r²SCAN+SOC gives La$_{4}$Pd$_{3}$O$_{8}$ (I4/mmm) (-0.8% biaxial strain in the (001) plane) a density of states within about 0.4 eV of the Fermi energy of 0.148 states/eV per atom.

PET-OMat-S (machine-learned potential) predicts that Au$_{2}$InAlS$_{2}$Se$_{2}$ (C2) (remark: without LO-TO splitting) has a highest optical phonon frequency at Γ of 448 1/cm.

DFT (PBEsol) gives CaLaNiCu (Amm2) (-1.5% uniaxial strain along [001]) a calculated E$_{g}$ of 0.00 eV.

r2SCAN meta-GGA predicts that SrH$_{2}$PbO$_{2}$BrCl (Cm) (+1% uniaxial strain along [100]) has a volume per atom of 18.8 Å^3/atom.

optB86b-vdW predicts that AuInTe4 (C2/m) (-3% biaxial strain in the (001) plane) has a density of states within about 0.2 eV of the Fermi energy of 0.450 states/eV per atom.

DFT-LDA predicts that YAlPAs (P3m1) has a hole eff. mass (directional harmonic avg.) of 1.302 m_0.

r2SCAN meta-GGA predicts that CrB-type NbB (Cmcm) (+1.6% biaxial strain in the (001) plane, other dimensions held) has a density of states within about 0.2 eV of the Fermi energy of 0.238 states/eV per atom, an average band velocity magnitude at E$_{F}$ of 5.980 10⁵ m/s, an energy difference ΔE with respect to the unstrained lattice of 11.52 meV per atom and an average in-plane normal stress (+ tensile, − compressive) of 9.691 GPa.

BLYP+U gives CoIr$_{3}$Sb$_{4}$Se$_{4}$ (R3) a hole eff. mass (directional harmonic avg.) of 0.385 m_0.

SevenNet-0+D3(BJ) (machine-learned potential) gives Th$_{3}$Te$_{3}$H$_{3}$IBr$_{2}$ (Cm) an incompressibility of 22 GPa.

Experimentally, NiSi (Pnma) has a highest zone-centre phonon of 398 cm⁻¹ (film, Raman scattering at room temperature). DFT (PBEsol) predicts that NiSi (Pmmn) (+4.5% shear strain between [010] and [100]) (remark: without LO-TO splitting) has a highest optical phonon frequency at Γ of 418 1/cm.

When SrF2 (Fm-3m) is measured, the bulk modulus is 71.4 GPa (at 298 K, by ultrasonic pulse superposition, on a single crystal). AFQMC gives cubic SrF$_{2}$ an incompressibility of 74 GPa.

GW (G₀W₀@r²SCAN) predicts that ordered CdSe$_{0.125}$Te$_{0.875}$ (P$\bar{4}$m2) has a calculated direct band gap of 1.323 eV.

HSE06 hybrid DFT gives MgZn$_{3}$SeTe$_{3}$ (Pmm2) a calculated E$_{g}$ of 2.26 eV.

r²SCAN0 gives CaRuO$_{4}$ (I4$_{1}$/a) (-1% biaxial strain in the (001) plane) a total magnetic moment per atom of 0.00 μ_B/atom.

HSE03 predicts that MgMnCo$_{2}$ (P4/mmm) (remark: doubtful: it relaxed to a cell whose proportions differ from the given one's by over 8%) has a density of states within about 0.2 eV of the Fermi energy of 0.443 states/eV per atom, a spin polarization near the Fermi level of -32.20 %, a polycrystalline shear modulus in the Voigt-Reuss-Hill approximation of 47.76 GPa, a Hill Young's modulus E$_{H}$ of 115.7 GPa, an elastic stiffness c11 of 100.8 GPa and an elastic stiffness c12 of 56.11 GPa.

DFT (PBEsol) predicts that Ta2NbRh9 (P-3m1) has an elastic stiffness c33 of 563.5 GPa, an elastic stiffness c44 of 154.0 GPa, a Hill-averaged Poisson ratio of 0.254, a longitudinal sound velocity v$_{l}$ (polycrystalline) of 6.212 km/s, a v$_{t}$ (polycrystal) of 3.568 km/s and a Debye temperature Θ$_{D}$ from the average sound velocity of 487.1 K.